DFT results

Experimentally, PbO (Pbcm) at ambient pressure has a volume of 19.22 Å³/atom (diffraction). Within rev-vdW-DF2, massicot (PbO) (under 2 GPa) is found to have a volume of 18.3 Å³/atom.
Within optB88-vdW, monoclinic TaHfSiGe [P2₁/m, No. 11] is found to have a volume of 17.1 Å³/atom.
Within r2SCAN, trigonal Zn₆SSeTe₄ [P3m1, No. 156] is found to have a volume of 26.1 Å³/atom.
Ga2Al2Se3S [P3m1] (at 3 GPa) was studied in rev-vdW-DF2, where its volume equals 22.4 Å³/atom.
Measurements on RuZrSi (P-62m) find a volume of 15.78 Å³/atom (diffraction). Within PBEsol, orthorhombic RuZrSi [Pnma, No. 62] is found to have a volume of 15.8 Å³/atom.
Within r2SCAN, trigonal SnGePb₄ [P3̄m1, No. 164] is found to have a volume of 37.3 Å³/atom.
hexagonal AlFe₆Ge [P6̄m2, No. 187] (without spin polarization) was studied in optPBE-vdW, where its volume equals 11.2 Å³/atom.
Within SevenNet-l3i5 (machine-learned potential), Ta2V2Cr7WMo4 [I-42m] is found to have a volume of 14.1 Å³/atom.